HgSe in Pnma was studied in r2SCAN+rVV10, where its modulus of rigidity equals 10 GPa and its Young's modulus E equals 26 GPa. As measured, HgSe (F-43m) has a shear modulus of 14.8 GPa (isotropic average of measured elastic constants).
Within DFT (r2SCAN), the (110) surface plane of Na2Se2O7 in C2/c is found to have a surface energy σ of 0.25 J m-2.
Within r2SCAN+rVV10, La2FeS4 in C2/m is found to have an E_form of -1.90 eV atom⁻¹.
Within DFT (r2SCAN), monoclinic Lu2O3 in C2/m (spin polarisation off) is found to have a cell volume per atom of 12.8 Å^3/atom. Experimentally, Lu2O3 (I213) has a volume of 14.02 Å³/atom (diffraction).
HfNiAs2 in R-3m was studied in r2SCAN+rVV10, where its net magnetic moment μ equals 0.00 μB per atom.
Within r2SCAN+rVV10, HfRuTaO7 in P21/c is found to have a largest atom-resolved magnetic moment of 1.11 μ_B and a min(E_non-FM) − EFM of -186 meV per magnetic atom.
LaMn2PN in Cmcm was studied in DFT (r2SCAN), where its bulk modulus B0 equals 108 GPa.
In2B in R-3m was studied in DFT (r2SCAN), where its net magnetic moment μ equals 0.00 μB per atom.